Calculated properties

| formula | space group | method | remark | result | measured |
|---|---|---|---|---|---|
| GaAl5NAs5 | P3m1 | DFT (PBEsol) | doubtful: the cell is unstable against strain in DFT | elastic constant C11 53.80 GPa; elastic constant C12 129.3 GPa; elastic constant C13 44.66 GPa; elastic constant C33 162.8 GPa; elastic constant C44 31.83 GPa | - |
| HfPbGe2O8 | C2/m | r2SCAN meta-GGA | - | hole mass (harmonic mean over directions) 1.675 m_e | - |
| TiNb2V2N5 | P3m1, trigonal | PET-OMAD-S (machine-learned potential) | - | shear modulus (Hill average) 202.8 GPa; Young's modulus (Hill average) 494.3 GPa; elastic constant C11 544.5 GPa; elastic constant C12 144.4 GPa; elastic constant C13 140.9 GPa; elastic constant C33 712.9 GPa | - |
| InAl2NAs2 | Immm, orthorhombic | DFT (PBEsol) | - | density 5.839 g/cm³; mean distance to the nearest neighbour 2.363 Å; lattice constant a 3.026 Å; lattice constant b 5.104 Å; lattice constant c 12.25 Å; mean distance from the N site to its 6 nearest neighbours 2.227 Å | - |
| Co2Sn2Ge | P-3m1, trigonal | DFT-LDA | - | density of states within about 0.2 eV of the Fermi level 0.621 states/eV per atom | - |
| L12 Pt3Sn | Pm-3m, cubic | optPBE-vdW | - | formation energy -0.35 eV/atom | formation enthalpy -200.8 kJ/mol (298 K, direct calorimetry) |
| ordered Mg0.125Zn0.875S | P3m1, trigonal | DFT (PBEsol) | - | electron effective mass 0.18 m_e | - |
| TaAgCo2 | P4/mmm, tetragonal | DFT-LDA | - | formation energy -0.03 eV/atom | - |